Calculated properties

WC predicts that Mg₃S₅Se₂Zn₄ [No. 160] has a theoretical band gap of 1.98 eV.

SOGGA gives Co₅PdNi₂ intermetallic [No. 160] (under an applied pressure of 5 GPa) a density of states within about 0.2 eV of the Fermi energy of 1.187 states/eV per atom, a spin polarisation in the vicinity of the Fermi level of -72.46 % and a largest single-site spin moment (m_max) of 1.720 μB.

MACE-MPA-0 (machine-learned potential) predicts that AsBMgO₅ [No. 152] has an atomic volume of 10.7 Å^3/atom.

PBEsol gives an atomically thin sheet of MoTe₂ (molybdenum telluride) (biaxially strained in plane by +1.6%) a density of states within about 0.2 eV of the Fermi energy of 0.254 states/eV per atom, a total energy per atom referenced to zero strain of 6.814 meV/atom and a mean in-plane 2D stress (positive = tensile) of 1.897 N/m.

revTPSS gives TiVN2 [R-3m] (-2.25% biaxial strain in the (0001) plane) a theoretical band gap of 0.00 eV.

HSE06+D3 predicts that C₁₄H₁₂F₄At₂N₂ [No. 14] has a volumetric mass density of 2.822 g/cm^3, a mean NN distance of 1.274 Å, a lattice parameter a of 11.36 Å, a lattice parameter b of 5.550 Å, a β angle of the conventional unit cell of 108.1 degrees and an average distance from the At site to its first coordination shell of 2.189 Å.

HSE06 gives YGaH₆ (yttrium gallium hydride) [No. 225] an E_form of 0.00 eV per atom.

HSE06 gives UPd₂Si₂ (uranium palladium silicide) [No. 139] (+3.6% equibiaxial strain in (001), other strain components zero) (remark: doubtful: the result may have an error that comes from the set-up or the analysis) a largest single-site spin moment (m_max) of 2.555 μB. Experimentally, UPd2Si2 (I4/mmm) has an ordered moment of 2.2 μB (for U, give or take 0.1, at 5 K, by neutron diffraction, on a single crystal).